Calculated properties

PET-OMAD-S (machine-learned potential) predicts that W2Al3 (I4/mmm) has an elastic constant C44 of 91.34 GPa and a Poisson's ratio (Hill average) of 0.383.
PET-OMat-S (machine-learned potential) gives RhAl3 (Pm-3m) a lowest optical phonon at the zone centre (negative if imaginary) of 123.7 cm⁻¹.
DFT (PBEsol) gives C14 SrMg₂ (P6₃/mmc) an elastic constant C33 of 56.29 GPa, an elastic constant C44 of 16.76 GPa, a Poisson's ratio (Hill average) of 0.235, a longitudinal speed of sound in a polycrystal of 4.519 km/s, a transverse speed of sound in a polycrystal of 2.659 km/s and an elastic Debye temperature of 281.0 K.
LDA (VWN) gives ScAl₂N₃ (P3m1) (on the lattice of GaAl2N3) a mean electron effective mass of 1.02 m_e.
DFT (PBEsol) predicts that fluorite-type LuH₂ (Fm-3m) (+2.25% biaxial strain in the (001) plane) has a density of states within about 0.2 eV of the Fermi level of 0.196 states/eV per atom, a mean Fermi velocity of 7.108 10⁵ m/s, a Drude plasma energy (mean over directions) of 5.067 eV, a Drude plasma energy (in the basal plane) of 5.105 eV, a Drude plasma energy (along c) of 4.990 eV and a resistivity times mean free path, ρλ (mean over directions) of 13.95 10⁻¹⁶ Ω m².
DFT (PBEsol) predicts that GaN (at 9 GPa) has a bulk modulus of 228 GPa. As measured, GaN (wurtzite, P63mc) at ambient pressure has a bulk modulus of 210 GPa (Brillouin scattering).
DFT (PBEsol) predicts that cubic ReO3 (Pm-3m) has a lattice constant a of 3.767 Å, a density of 7.277 g/cm³, a mean distance to the nearest neighbour of 1.883 Å, a shortest distance from Re to its first shell of neighbours of 1.883 Å and a longest distance from Re to its first shell of neighbours of 1.883 Å. In experiments on it, a = 3.734 Å (simple cubic) and the density is 7.424 g/cm³ (cubic, 293 K, X-ray density).
GW (G0W0@PBE) gives hexagonal Na3Sb (P63/mmc) (+2% biaxial strain in the (0001) plane) a calculated band gap of 0.86 eV. Measurements on Na3Sb (hexagonal, P63/mmc) find a band gap of 1.1 eV (n-type photocathode).
DFT (PBEsol) predicts that ordered BeSe₀.₇₅S₀.₂₅ (P-43m) has a transverse speed of sound in a polycrystal of 3.799 km/s and an elastic Debye temperature of 494.8 K.
PET-OMAD-S (machine-learned potential) predicts that half-Heusler HfNiSn (F-43m) (at 8 GPa) has a mean lattice thermal conductivity at 300 K of 19.99 W/(m K) and a mean lattice thermal conductivity at 300 K with a single isotope of each element of 20.45 W/(m K). Experiment gives HfNiSn (F-43m) at ambient pressure a thermal conductivity of 12 W/(m K) (300 K).
DFT (PBE) gives K₄Cl₃F (Pm-3m) (remark: doubtful: the cell and its end members may not have kept one structure) an energy of mixing from KCl and KF in the Fm-3m structure of 59.45 meV/atom.
PET-OMat-S (machine-learned potential) gives ordered Na₀.₂₅Li₁.₇₅Se (P-43m) a transverse speed of sound in a polycrystal of 2.775 km/s and an elastic Debye temperature of 341.4 K.
r2SCAN meta-GGA predicts that AlB2-type VB₂ has a resistivity times mean free path, ρλ (mean over directions) of 7.256 10⁻¹⁶ Ω m², a resistivity times mean free path, ρλ (in the basal plane) of 7.962 10⁻¹⁶ Ω m², a resistivity times mean free path, ρλ (along c) of 6.162 10⁻¹⁶ Ω m², a Poisson's ratio (Hill average) of 0.163, a longitudinal speed of sound in a polycrystal of 11.11 km/s and a transverse speed of sound in a polycrystal of 7.050 km/s.
DFT (PBE) gives Ga₄SbN₃ (P-43m) (remark: doubtful) a density of states within about 0.4 eV of the Fermi level of 0.223 states/eV per atom.
PET-OMat-S (machine-learned potential) predicts that purple plague (AuAl₂) (-0.8% biaxial strain in the (110) plane) (remark: without LO-TO splitting) has a highest zone-center phonon frequency of 241 cm-1.
GW (G0W0@PBE) gives CsK2Sb (Fm-3m) a calculated smallest direct gap of 1.863 eV. Experiment gives CsK2Sb (Fm-3m) a band gap of 1.0 eV (cubic, AlCu2Mn type, p-type).